DFT results

Formula	Space group	Case	Method	Remark	Result	expt.
LiMgFeO₃	Imm2	uniaxial [001] strain of -1.5%	r2SCAN	-	lattice constant a 2.960 Å; unit-cell parameter b 4.090 Å; c-axis lattice parameter 8.787 Å; mass density 4.218 g/cm^3; average nearest-neighbour interatomic distance 2.037 Å; minimum distance from O to its nearest neighbors 2.020 Å	-
V₉Nb₂	C2/m	at 12 GPa	r2SCAN	-	lattice constant a 14.09 Å; unit-cell parameter b 4.190 Å; c-axis lattice parameter 4.989 Å; mass density 7.263 g/cm^3; average nearest-neighbour interatomic distance 2.540 Å; minimum distance from Nb to its nearest neighbors 2.600 Å	-
CoNiV₄Se₈	P-1	-	r2SCAN	-	lattice constant a 6.639 Å; unit-cell parameter b 6.776 Å; c-axis lattice parameter 6.786 Å; mass density 6.646 g/cm^3; average nearest-neighbour interatomic distance 2.425 Å; minimum distance from Ni to its nearest neighbors 2.447 Å	-
cesium hexafluororhenate(IV)	P-3m1	-	r2SCAN	-	lattice constant a 6.298 Å; c-axis lattice parameter 4.942 Å; mass density 5.537 g/cm^3; average nearest-neighbour interatomic distance 2.228 Å; minimum distance from F to its nearest neighbors 1.976 Å; d_max from F to its first coordination shell 1.976 Å	a = 6.268 Å (single crystal, 100 K, single-crystal X-ray diffraction)
Mn₅Ir₄	I4/mmm	at 12 GPa	PBEsol	not the ground state	lattice constant a 7.689 Å; c-axis lattice parameter 3.586 Å; mass density 16.35 g/cm^3; average nearest-neighbour interatomic distance 2.473 Å; minimum distance from Ir to its nearest neighbors 2.549 Å; d_max from Ir to its first coordination shell 2.597 Å	-
MnPd₂Li	Fm-3m	-	PBEsol	-	lattice constant a 6.012 Å; mass density 8.399 g/cm^3; average nearest-neighbour interatomic distance 2.603 Å	-
L10 NiPt	P4/mmm	-	PBEsol	-	lattice constant a 2.678 Å; c-axis lattice parameter 3.575 Å; mass density 16.44 g/cm^3; average nearest-neighbour interatomic distance 2.604 Å	-
InGa₂P₂Sb	Imm2	-	r2SCAN	-	lattice constant a 4.078 Å; unit-cell parameter b 12.41 Å; c-axis lattice parameter 5.818 Å; mass density 4.941 g/cm^3; average nearest-neighbour interatomic distance 2.444 Å; minimum distance from Sb to its nearest neighbors 2.638 Å	-